DFT results

MACE-MPA-0 (machine-learned potential) gives Mg4ZnO5 in I4/m, tetragonal a B0 of 154 GPa.
DFT (LDA) predicts that Janus SnSSe in P3m1 has a B0 of 40 GPa.
DFT-PBE predicts that K2TaNbO6 in Fm-3m has a B0 of 181 GPa.
MACE-MPA-0+D3(BJ) (machine-learned potential) gives Cs2RbI3 in I4/mmm, tetragonal a B0 of 10 GPa.
MACE-MPA-0 (machine-learned potential) gives Mg2HfZrO6 in P4/mmm, tetragonal a B0 of 178 GPa.
DFT-PBE gives δ′-NbN in P63/mmc a B0 of 306 GPa. Experimentally, NbN (hexagonal epsilon, P63/mmc) has a bulk modulus of 373 GPa (ceramic, 300 K, ultrasonic measurements).
PET-OMAD-S (machine-learned potential) predicts that TaWO4 in Cmmm, orthorhombic has a B0 of 277 GPa.
SCC-DFTB (tight binding) gives hexagonal diamond Si in P63/mmc, hexagonal a B0 of 98 GPa. Experimentally, Si (Fd-3m) has a bulk modulus of 97.9 GPa (298 K, adiabatic, Voigt-Reuss-Hill average).
PBE+D3(BJ) gives HfZrSi2O8 in C2/m, monoclinic a B0 of 66 GPa.
PET-MAD-S 1.6 (machine-learned potential) gives GaAlBAs3 in P3m1, trigonal a B0 of 81 GPa.
DFT (r2SCAN) predicts that SiGe in P63/mmc has a B0 of 81 GPa.
rigid-ion Morse (force field) gives GeSiO4 in P-421m, tetragonal a B0 of 290 GPa.
PET-OMAD-S (machine-learned potential) predicts that Hf2TiC3 in P-3m1, trigonal has a B0 of 230 GPa.
DFT-PBE gives B2 NiAl in Pm-3m, cubic a B0 of 160 GPa. As measured, NiAl (Pm-3m) has a bulk modulus of 158 GPa.
LAK gives cubic BaSnO3 a B0 of 158 GPa. Measurements on it find a bulk modulus of 176 GPa (cubic perovskite, powder, 300 K, high-pressure synchrotron x-ray diffraction).
PET-OMAD-S (machine-learned potential) gives TaW5CN5 in P3m1 a B0 of 274 GPa.
DFT-PBEsol predicts that Li4YTaO6 in C2, monoclinic has a B0 of 106 GPa.
MACE-MPA-0 (machine-learned potential) predicts that Al3GaS6 in R3 has a B0 of 94 GPa.
MACE-MPA-0 (machine-learned potential) gives Mg3Zn2Se5 in Immm a B0 of 65 GPa.
DFT (LDA) predicts that Pb8SSe7 in Pmmm, orthorhombic has a B0 of 61 GPa.
MACE-MPA-0 (machine-learned potential) gives CuZnO2 in P3m1 a B0 of 126 GPa.
DFT-PBEsol gives cubic BaHfS3 a B0 of 83 GPa.
PET-OMat-S (machine-learned potential) gives MnFeCo6 in Fm-3m, cubic a B0 of 106 GPa.
PET-OMat-S (machine-learned potential) predicts that LiNiGa in P-62m has a B0 of 84 GPa.
DFT (LDA) gives Li3Sb in P4/mmm a B0 of 35 GPa.
DFT-PBE predicts that InN in P63/mmc, hexagonal has a B0 of 148 GPa. Measurements on InN (P63mc) find a bulk modulus of 125.5 GPa (powder, x-ray diffraction in a diamond-anvil cell).
PET-OMat-S (machine-learned potential) predicts that ZnTa2O6 in P42/mnm, tetragonal has a B0 of 182 GPa.
DFT-PBE gives ZrZn2Al in P4/mmm, tetragonal (keeping the ZrZn2Ga lattice) a B0 of 100 GPa.
MEAM (force field) predicts that MnFe5Ni6 in P4/mmm, tetragonal has a B0 of 176 GPa.
PET-MAD-S 1.6 (machine-learned potential) gives InGaAlP3 in P3m1, trigonal (keeping the InGaAlAs3 lattice) a B0 of 47 GPa.
MACE-MPA-0 (machine-learned potential) gives Al2PN in P-4m2 (on the lattice of Ga2PN) a B0 of 84 GPa.
DFT (LDA) predicts that face-centered cubic Ru has a B0 of 365 GPa. As measured, Ru (P63/mmc) has a bulk modulus of 320.8 GPa (298 K, isothermal).